With HSE06 hybrid DFT, we obtain for Bi₂SbAsS₆Se₂ in P1, no. 1 an enthalpy of formation of -0.10 eV atom⁻¹.

Calculations on InPt₂Ti₂ in P4/mbm, no. 127 with DFT-LDA yield an optical reflectance for 589 nm light of 59.62 %, an extinction coefficient at 589 nm of 3.781, a n(193 nm) of 1.087 and an extinction coefficient at 193 nm of 2.539.

Calculations on orthorhombic antimony(III) sulfide (+1.5% uniaxial strain along [001], other dimensions held) with r2SCAN+D3(BJ) yield a computed energy band gap of 1.50 eV. In experiments on unstrained Sb2S3 (orthorhombic, Pnma), the band gap is 1.72 eV (298 K, direct).

Calculations on Ta4CrW3N4 in I4mm (-1.5% biaxial strain in the (001) plane) with r2SCAN meta-GGA yield a strain along the (001) plane normal of 1.322 %.

With PET-OMat-S (machine-learned potential), we obtain for Al₃GaP₂Sb₂ in Cm, no. 8 (+2% biaxial strain in the (001) plane) a ΔE vs. the undeformed cell of 6.712 meV atom⁻¹ and an average in-plane normal stress (+ tensile, − compressive) of 2.082 GPa.

Calculations on PtSbSe in P3m1, no. 156 with PET-OMAD-S (machine-learned potential) yield a bulk modulus of 70 GPa.

Calculations on wurtzite aluminium phosphide in P6₃mc, no. 186 with DFT-LDA yield a static ε_r of 10.6. In experiments on AlP (zincblende, F-43m), the static permittivity is 9.8 (298 K).

Calculations on Sn₅Au₆ in C2/m, no. 12 with DFT (PBEsol) yield a computed energy band gap of 0.00 eV.

Calculations on GaIn₅Sb₅As in P3m1, no. 156 (-0.75% biaxial strain in the (0001) plane) with DFT (PBEsol) yield a V/N of 32.2 Å3/atom.

With DFT (PBEsol), we obtain for SrBa₂Cl₆ in P6̄2m, no. 189 a Debye temperature from elastic constants of 235.9 K.

Calculations on CdTi₄SiC₂ in P6̄m2, no. 187 with HISS yield a computed energy band gap of 0.00 eV.

With r2SCAN+D3(BJ), we obtain for C₄H₆I₂N₂Zn in Cmcm, no. 63 (at 2 GPa) (remark: doubtful) a hole conductivity effective mass (directional harmonic mean) of 0.871 m₀.

With LAK, we obtain for disilicon dinitride oxide (Si₂N₂O) in Cmc2₁, no. 36 (+2.4% shear strain between [100] and [010]) an effective mass of electrons of 0.48 m₀.

Calculations on HfV3C3Si in R3m with MACE-MPA-0 (machine-learned potential) yield a V/N of 11.3 Å3/atom.

With r2SCAN meta-GGA, we obtain for niobia (Nb₂O₅) in Pmma, no. 51 (+2% biaxial strain in the (001) plane) an effective mass of electrons of 0.57 m₀. In the lab, unstrained Nb2O5 (phase not stated) shows an electron mass of 3 m_e (density-of-states).

Calculations on GaInCu₄Zr₁₀ in Cmmm, no. 65 with r2SCAN meta-GGA yield an a of 6.125 Å, a lattice parameter b of 16.46 Å, a c-axis length of 6.122 Å, a ρ_calc of 7.268 g/cc, a mean nearest-neighbour (NN) spacing of 2.879 Å and a shortest Ga nearest-neighbour distance of 3.061 Å.

Calculations on C22H17N in C2 (at 2 GPa) with rVV10 yield a V/N of 8.5 Å3/atom. In experiments on C22H17N (C2) at ambient pressure, the volume is 9.67 Å³/atom (133 K, diffraction).

Calculations on CrVO4-type PVO₄ in Cmcm, no. 63 (spins up-down-up-down) with HSE06 hybrid DFT yield a total magnetic moment per atom of 0.00 Bohr magnetons per atom.

Calculations on Al₂CoSeO₈ in Cmmm, no. 65 (on the lattice of CoAl2TeO8) with MS1 yield a total magnetic moment per atom of 0.08 Bohr magnetons per atom.

Calculations on Ti₅Ge₃O in P6₃/mcm, no. 193 with MACE-MPA-0 (machine-learned potential) yield a G_Hill of 82.07 GPa, an E_Hill of 211.6 GPa, a C11 of 291.8 GPa, a C12 of 133.1 GPa, a C13 of 102.5 GPa and a C33 of 252.8 GPa.

Calculations on MoIr5Si4 in P4/mmm with rev-vdW-DF2 yield a mean density of states in a window of roughly ±0.2 eV centred on E_F of 0.446 states/eV per atom.

Calculations on PdCo₂GeSi₂ in P4/mmm, no. 123 (at 12 GPa) with r2SCAN meta-GGA yield a total magnetic moment per atom of 0.24 Bohr magnetons per atom.

Calculations on bromoform (CHBr₃) in P6₃, no. 173 with SevenNet-l3i5+D3(BJ) (machine-learned potential) (remark: without LO-TO splitting) yield a top zone-centre optical mode of 3126 cm⁻¹.

With r2SCAN meta-GGA, we obtain for Pd₄Mo in I4/m, no. 87 (+2% biaxial strain in the (001) plane) a strain along the (001) plane normal of -2.508 %.